Simulation summary

* trigonal Te (space group P3221): WC (remark: without LO-TO splitting) highest-frequency Γ mode without LO–TO splitting 122 cm⁻¹; vs experiment: highest zone-centre phonon = 142 cm⁻¹ (crystalline tellurium, Raman scattering)
* ordered InSe0.5S0.5, 2D sheet: HSE06 calculated minimum vertical band gap 2.465 eV
* rhombohedral HfZr2CrF12 (space group R-3m, No. 166), +3.6% isotropic strain within the (0001) plane: PBEsol largest on-site spin moment 3.993 μ_B, ΔE vs. the undeformed cell 7.509 meV per atom, avg. in-plane stress (+ = tension) 1.196 GPa
* rhombohedral AgCoO2 (space group R-3m, No. 166), uniaxially strained by +1.5% along [0001]: PBE+U calculated E_gap 1.6 eV
* Pr2O3 (space group P-3m1), +3% uniaxial strain along [1-100]: PBEsol lattice constant a 3.852 Å, unit-cell edge length c 5.813 Å, volumetric mass density 7.501 g cm⁻³, average nearest-neighbor distance ⟨d_NN⟩ 2.342 Å, shortest Pr–X distance (X in the first shell) 2.287 Å, distance from praseodymium to the furthest atom in its first coordination sphere 2.718 Å; vs experiment: unstrained Pr2O3 (hexagonal La2O3 type, P-3m1): a = 3.851, c = 5.996 Å; unstrained Pr2O3 (hexagonal, P-3m1): density = 7.07 g/cm³ (printed as relative density)
* W3NbGeSi7 (space group Imm2): PBE density of states within about 0.4 eV of the Fermi energy 0.239 states/eV per atom
* orthorhombic ordered AlP0.8Sb0.2 (space group Imm2, No. 44): GFN1-xTB (tight binding) Debye characteristic temperature from elastic data 408.3 K
* Cs2ZrBr3I3 (space group R3m): SevenNet-l3i5 (machine-learned potential) average volume per atom 44 Å³/atom
* B2 TiCu, atoms initially in the CsCl-type arrangement: PBEsol (remark: doubtful: it includes the strain energy of another functional's geometry) E − E(CuPt-type) -143.8 meV per atom
* SrCaSn2O6 (space group P4/mmm): PW91 average volume per atom 14 Å³/atom
* LiCoPO4 (space group Pnma): PBE average volume per atom 10 Å³/atom; vs experiment: volume = 10.16 Å³/atom (298 K, diffraction)
* trigonal ordered InCl0.25I0.75 (space group P3m1, No. 156): HSE06@PBE calculated minimum vertical band gap 1.843 eV
* NbW2S6, 2D sheet, under an in-plane biaxial strain of -2%: GFN1-xTB (tight binding) density of states within about 0.2 eV of the Fermi energy 0.627 states/eV per atom, ΔE vs. the undeformed cell 8.352 meV per atom, average in-plane stress σ_2D (+ tensile, − compressive) -2.352 N/m
* cubic MnCoAlSi (space group F-43m, No. 216), uniaxially strained by +1.5% along [111]: PET-OMat-S (machine-learned potential) lowest zone-centre optic mode frequency (negative when imaginary) 229.8 cm⁻¹
* orthorhombic FeGeSi (space group Ima2, No. 46): PBE magnetic moment 0.3 μB per atom
* In2GaTe3, 2D sheet, keeping the In2GaSe3 lattice: HSE06@PBE CBM depth below vacuum 3.5 eV